DFT results

Compound	Space group	System	Method	Remark	Volume [Å³/atom]	lab value
GeSiO4	C2221, orthorhombic	+1% biaxial strain in the (010) plane	PET-OMat-S (machine-learned potential)	-	15.6	-
Mo3S4Te2	P-3m1, trigonal	-	r2SCAN+rVV10	-	20.3	-
Ca8CoNi3	Pm, monoclinic	-	PET-OMat-S (machine-learned potential)	-	28.8	-
In3Al2P5	R-3m, rhombohedral	-	MS1	-	18.9	-
Pt2PbGa2	P63/mmc	-	vdW-DF3-opt1	-	19.4	-
Ni2IrPtCu2Al2	P-4m2, tetragonal	-	GGA-PBEsol	-	12.5	-
Cd7Se3Te4	R3m	-	GGA-PBEsol	-	31.7	-
HgPb2ZnSeTe3	Pmm2, orthorhombic	-	DFT-LDA	-	34.7	-
vanadium metal	Im-3m, cubic	-	MEAM (force field)	-	13.9	volume = 13.88 Å³/atom (diffraction)
C2Cl4N3P	Cmcm, orthorhombic	-	rVV10	-	19.0	-
Ge2Bi2Te5	Cm, monoclinic	-	GGA-PBEsol	-	31.3	-
V4Mo3Mn	P4/mmm, tetragonal	-	GGA-PBEsol	-	13.5	-
W3Se2Te4	P-6m2, hexagonal	-	r2SCAN+rVV10	-	24.8	-
PtAu5	P-62m	-1% uniaxial strain along [1-100]	EAM (force field)	-	17.4	-
paraelectric LN	R-3c, rhombohedral	-	GGA-PBEsol	-	10.6	volume = 10.29 Å³/atom (diffraction)
Mg5SSeTe3	R3m, rhombohedral	-	HSE	-	29.7	-
methane	I-43m, cubic	-	vdW-DF	-	10.6	-
MnNi7	Fm-3m, cubic	-	r²SCAN	-	10.8	-
Ti4TaAl5	P4/mmm, tetragonal	-	EAM (force field)	doubtful: it relaxed to a cell whose proportions differ from the given one's by over 8%	17.5	-
Sc4PtAu2Ga	R-3m, rhombohedral	-	GGA-PBEsol	-	18.4	-
Ti4Nb4Ta4CoCu3	P-43m, cubic	-	MACE-MPA-0 (machine-learned potential)	-	16.3	-
CoCu	C2, monoclinic	-	EAM (force field)	-	11.4	-
InSH	Pm, monoclinic	+1% uniaxial strain along [001]	PET-MAD-S 1.6+D3(BJ) (machine-learned potential)	-	21.8	-
Ta5Cr2	R-3m	-	PET-OMAD-S (machine-learned potential)	-	15.8	-
Ni3Au3Sn2	Pm, monoclinic	+0.8% biaxial strain in the (001) plane	GGA-PBEsol	-	15.4	-
Hf2Mn2Zn	Immm, orthorhombic	-	r²SCAN	-	15.9	-
B20 CrGe	P213	-0.75% uniaxial strain along [111]	GGA-PBEsol	-	12.9	-
V5Mo2	I4/mmm	-	HSE	-	13.7	-
HfPdCu	I4mm, tetragonal	-0.5% biaxial strain in the (110) plane	HISS	-	15.9	-
YCu2Sn2	P4/nmm, tetragonal	+2% biaxial strain in the (001) plane	HSE12s	-	20.9	-
La2Sc4As2S	Cm, monoclinic	-2.4% biaxial strain in the (001) plane	r²SCAN	-	23.6	-
bismuth triselenide	P31c, trigonal	+1% biaxial strain in the (10-10) plane	GFN1-xTB (tight binding)	-	25.3	unstrained Bi2Se3 (R-3m): volume = 28.38 Å³/atom (diffraction)